## Mg3TeSe2 (space group Cc)
DFT-r2SCAN results
net magnetic moment μ: 0.00 μ_B/atom

## LaY3Sc4O12 (space group Pm), (121) surface
DFT-r2SCAN results
surface energy per unit area: 1.37 J/m2

## VSe2I2 (space group C2/m), (021) surface
DFT-r2SCAN results
surface energy per unit area: 0.05 J/m2

## K2ZnSe2 (space group Ibam)
DFT-r2SCAN results
shallow-donor binding energy in the hydrogenic effective-mass approximation: 73.0 meV
hydrogenic donor radius: 12.9 Å
static dielectric constant for point-charge screening: 7.9

## molybdenum mononitride (space group P63/mmc), (10-13) surface
DFT-PBEsol results
surface energy per unit area: 2.37 J/m2

## Nb2B3 (space group Cmcm)
DFT-r2SCAN results
mass per unit volume: 7.18 g/cm3
energy relative to the most stable decomposition products: -7 meV per atom
cohesive energy per atom: 7.08 eV atom⁻¹
DOS at E_F: 0.27 per eV per atom

## PrPdCd (space group P-62m)
DFT-r2SCAN results
average volume per atom: 23.3 Å³/atom
measured: volume 22.76 Å³/atom (diffraction)

## CaPdAl (space group Pbcm), (100) surface, slab: large
RPBE results
adsorption energy of CO calculated with the RPBE functional: -0.91 eV

## LiAg2Al (space group Fm-3m)
r2SCAN+rVV10 results
rigidity modulus: 39 GPa
E-modulus: 101 GPa

## LaCu3O4 (space group Pm-3n), (110) surface
RPBE results
adsorption energy of atomic oxygen at the GGA-RPBE level: 2.12 eV
adsorption energy of OH calculated with the RPBE functional: 0.57 eV
RPBE adsorption energy of O relative to that of OH: 1.55 eV

## Li16Mn7ZrTe8O48 (space group R3)
r2SCAN+U results
net magnetic moment μ: 0.26 μ_B/atom

## ordered CuInSe1.5S0.5 (space group C2), (11-1) surface
DFT-r2SCAN results
surface energy per unit area: 0.43 J/m2